DFT results

CaZrNi2Sb2 (space group R3m) was studied in SevenNet-0 (machine-learned potential), where its V/N equals 20.9 A^3/atom.
Within DFT (r2SCAN), a sheet of ScSbSe3 (-0.8% biaxial strain in its plane) is found to have an average nearest-neighbour interatomic distance of 2.723 Å, an out-of-plane distance between the outermost atoms of 6.581 Å, a minimum distance from Sc to its nearest neighbors of 2.616 Å and a longest center-to-vertex distance in the Sc coordination polyhedron of 2.868 Å.
Mn5Si2Al (space group #139) was studied in hybrid DFT (HSE06) (remark: doubtful: it relaxed to a cell whose proportions differ from the given one's by over 8%), where its N(E) within ~0.2 eV of E_F equals 0.317 states/eV per atom, its spin polarization near the Fermi level equals -32.19 % and its largest single-site spin moment (m_max) equals 4.041 μB.
AsGaCl6 (space group #148) was studied in DFT-PBEsol, where its V/N equals 22.2 A^3/atom.
Within DFT-PBEsol, Sc3Ga2Al3As8 (space group #35) is found to have an average electron effective mass of 0.24 m₀.
Within DFT (r2SCAN), Hf3TiTa4Si4 (space group Amm2) (-2% uniaxial strain along [010]) is found to have a V/N of 17.2 A^3/atom.
Sr2MgSe3 (space group #71) was studied in DFT-PBEsol (remark: doubtful), where its average electron effective mass equals 0.19 m₀.
SnBi4S7 (space group #8) (-4.5% [100] uniaxial strain) was studied in hybrid DFT (HSE06), where its calculated energy gap equals 0.84 eV.
C6H16O4P2 (space group #2) was studied in rVV10, where its V/N equals 8.8 A^3/atom. Measurements on it find a volume of 9.21 Å³/atom (294 K, diffraction).
Within PET-OMat-S (machine-learned potential), Ni2Pd4Cu3In3 (space group P3m1) is found to have a V/N of 15.1 A^3/atom.
Within SCAN+rVV10, Pb4HgSeTe4 (space group #139) (remark: doubtful: the gap is so narrow that the bands may be crossed or inverted) is found to have a calculated smallest direct gap of 0.910 eV.
Within DFT-PBEsol, Li2RaPbSe4 (space group #121) is found to have a mass density of 5.689 g cm⁻³, an average nearest-neighbour interatomic distance of 2.724 Å, a lattice parameter along the a axis of 7.180 Å, a lattice parameter c of 8.641 Å and an average distance from the Pb site to its 4 nearest neighbors of 2.634 Å.
Within TASK, Ga2SeTe2 (space group #44) is found to have a hole eff. mass (directional harmonic avg.) of 0.745 m₀.
NbPdSi (space group #62) (+2% [100] uniaxial strain) was studied in WC, where its N(E) within ~0.4 eV of E_F equals 0.560 states/eV per atom.
Within PBEsol+D3, Mg4Pb (space group P-3m1) is found to have a N(E) within ~0.2 eV of E_F of 0.368 states/eV per atom.
Within DFT (r2SCAN), VMoP2 (space group #194) is found to have a K_0 of 203 GPa.